First-principles data

HSE06@PBE gives rhombohedral InGaO3 in R-3 a theoretical band gap of 3.37 eV. When InGaO3 (β-Ga2O3 type, C2/m) is measured, the band gap is 3.3 eV (approximate).
LDA predicts that the (100) surface of ZrO2 in P42/nmc (9.1 Å film) has a theoretical band gap of 2.85 eV. Experimentally, bulk ZrO2 (tetragonal, P42/nmc) has a band gap of 5.8 eV.
optB88-vdW gives orthorhombic La3Sc (1 0 0) in Imm2 (film thickness 5.4 Å) (remark: doubtful: it includes the strain energy of another functional's geometry) a surface energy of 0.88 J/m².
LAK gives V_Si^0 (next to 1 Si and 3 Sn) in hexagonal SnSi3 in P-6m2 (32-site supercell) a density of states within about 0.4 eV of the Fermi level of 0.160 states/eV per atom.
PBE gives CsCl-type ScAg (1 1 0) (film thickness 9.7 Å) a surface energy of 1.12 J/m².
PBE gives the (11-20) surface of InBP2 in R3m (3.6 Å film) an electron affinity of 4.24 eV.
vdW-DF gives V_Te^0 (site 2 of 3) in trigonal Mo2SeTe3 in P3m1 (24-site supercell) a net spin moment of the cell of 0.065 μB and a largest spin moment on one atom of 0.023 μB.
PBE predicts that 2H-SiC (11-20) (7.7 Å film with H-terminated surfaces) has a surface energy relative to the bulk and H2 molecules of -0.035 J/m².
HSE06@PBE gives tetragonal YOF (1 0 0) in P4/nmm (film thickness 7.6 Å) a theoretical smallest direct gap of 5.929 eV. Measurements on bulk YOF (R-3m) find a band gap of 7.2 eV (powder).
HSE06@PBE predicts that monoclinic ZnHgS2 in Cm has a theoretical widest gap near the Fermi level of 1.537 eV and a theoretical gap between filled and empty levels of 1.537 eV.
MACE-MPA-0 (machine-learned potential) gives rhombohedral Li2NbBiO6 in R-3 an elastic constant C44 of 79.17 GPa, a Poisson's ratio (Hill average) of 0.259, a longitudinal speed of sound in a polycrystal of 6.039 km/s, a transverse speed of sound in a polycrystal of 3.444 km/s and an elastic Debye temperature of 499.1 K.
PBEsol gives a neutral Ru-on-Nb antisite in NbRu3Al2 in Cmmm (24-atom cell, from the pure elements) a formation energy of 2.28 eV.